First-principles data

| crystal | symmetry | case | theory | remark | result | experiment |
|---|---|---|---|---|---|---|
| Ba3TiO5 | P-43m | - | r2SCAN meta-GGA | doubtful | m_h* (harmonic average over directions) 1.163 mₑ | - |
| In2AlAs2Sb | P-3m1 | - | DFT (PBEsol) | - | near-Fermi-level density of states (DOS, window half-width ≈ 0.2 eV) 0.461 states/eV per atom | - |
| trigonal Mo-Rh-Pt compound Mo3RhPt2 | P3m1 | - | PBEsol+DMFT | - | largest long-lived d-shell local moment in the paramagnetic state 0.130 μ_B; instantaneous d-shell moment (maximum over sites) 1.778 μ_B; mass enhancement m*/m 1.108 | - |
| hexagonal Co-Ni compound Co3Ni | P-6m2 | (0001) in-plane biaxial strain of +0.5% | rSCAN | - | mean atomic volume 10.6 Å^3/atom | - |
| monoclinic C7H5As | Pc | - | rVV10 | - | electron effective mass m* 1.81 mₑ | - |
| HfSnS2Te2 | Imma | - | DFT-LDA | - | near-Fermi-level density of states (DOS, window half-width ≈ 0.4 eV) 0.372 states/eV per atom | - |
| trigonal Co2NiSi2 (cobalt nickel silicide) | P3m1 | fixed Pd2NiSi2 cell | DFT (PBEsol) | - | nearest-neighbor distance averaged over all atoms 2.412 Å; Co-site bond length averaged over the 8 nearest neighbours 2.508 Å | - |
| tetragonal BiTaO4 (bismuth tantalate) | P-4m2 | - | SevenNet-0 (machine-learned potential) | - | mean atomic volume 12.6 Å^3/atom | BiTaO4 (Pnna): volume 13.72 Å³/atom (diffraction) |
| hexagonal Pd-Au-Co-In compound Pd2Au3CoIn3 | P-62m | at 5 GPa | DFT (PBEsol) | - | mean atomic volume 16.4 Å^3/atom | - |
| tetragonal Mg2SiO4 (magnesium orthosilicate) | I4/mmm | - | TM | - | mean atomic volume 9.1 Å^3/atom | Mg2SiO4 (Pnma): volume 10.37 Å³/atom (298 K, diffraction) |
| trigonal MnAs2O6 | P-31m | - | PBEsol+DMFT | - | calculated energy gap 3.17 eV | - |
| tetragonal Fe-Co-Ga compound FeCo5Ga4 | P4/mmm | +1.6% (100) biaxial strain, out-of-plane dimension fixed | SevenNet-0 (machine-learned potential) | - | energy relative to the unstrained structure 6.902 meV/atom; mean biaxial stress (tension positive) 5.614 GPa | - |
| tetragonal Mg-Co-Sn compound MgCoSn | P4/nmm | fixed MgCoGe cell | PET-OMat-S (machine-learned potential) | - | C44 3.19 GPa; Poisson's ratio (Voigt–Reuss–Hill average) 0.408 | - |
| orthorhombic MgNiGaO4 (magnesium nickel gallium oxide) | Imma | +1% (100) biaxial strain, out-of-plane dimension fixed | r2SCAN meta-GGA | - | near-Fermi-level density of states (DOS, window half-width ≈ 0.4 eV) 0.140 states/eV per atom; spin polarization near E_F 99.36 %; maximum site-projected spin moment 0.917 μ_B; energy relative to the unstrained structure 2.531 meV/atom; mean biaxial stress (tension positive) 4.466 GPa | - |
| tetragonal ordered Ge0.75Sn0.25Se0.5Te0.5 | P4/mmm | - | mBEEF | doubtful: it includes the strain energy of another functional's geometry | formation energy per atom -0.02 eV atom⁻¹ | - |
| CsCr5Se8 | C2/m | at 2 GPa | TASK | - | net spin moment 1.07 Bohr magnetons per atom | - |
| tetragonal Ag2CdSiS4 | I-42m | - | PET-MAD-S 1.6 (machine-learned potential) | - | formation energy per atom -0.58 eV atom⁻¹ | - |
| TiAl2 | Cmcm | - | DFT (PBEsol) | - | near-Fermi-level density of states (DOS, window half-width ≈ 0.2 eV) 0.723 states/eV per atom | - |
| orthorhombic CTe2 (carbon ditelluride) | Cmce | at 1.5 GPa | r²SCAN+D3(BJ) | - | lowest Γ-point phonon frequency excluding acoustic modes (imaginary reported as negative) 37.05 1/cm | - |
| tetragonal ordered Ga0.5Al0.5As | P-4m2 | - | DFT (PBEsol) | doubtful | static dielectric constant ε_0 13.4 | - |
| monoclinic POF | P21 | +3.6% strain applied along the [001] axis | HSE06+BSE | - | binding energy of the first direct exciton 1.668 eV; photon energy of the first optically allowed exciton resonance 4.032 eV; refractive index at 589 nm including excitonic effects 1.792 | - |
| orthorhombic Co-Fe compound CoFe5 | Amm2 | +1.6% strain applied along the [100] axis | r2SCAN meta-GGA | - | net spin moment 2.42 Bohr magnetons per atom | - |
| tetragonal Ti4O5 (titanium oxide) | I4/m | (100) in-plane biaxial strain of +1% | GFN1-xTB (tight binding) | - | near-Fermi-level density of states (DOS, window half-width ≈ 0.2 eV) 2.179 states/eV per atom; energy relative to the unstrained structure 0.336 meV/atom; mean biaxial stress (tension positive) 0.650 GPa | - |
| rhombohedral Ga3Al4P6As | R3m | +3.6% (0001) biaxial strain, out-of-plane dimension fixed | HSE06 hybrid DFT | - | nearest-neighbor distance averaged over all atoms 2.400 Å; minimum distance from As to its nearest neighbors 2.469 Å; first-shell As bond distance (max.) 2.478 Å | - |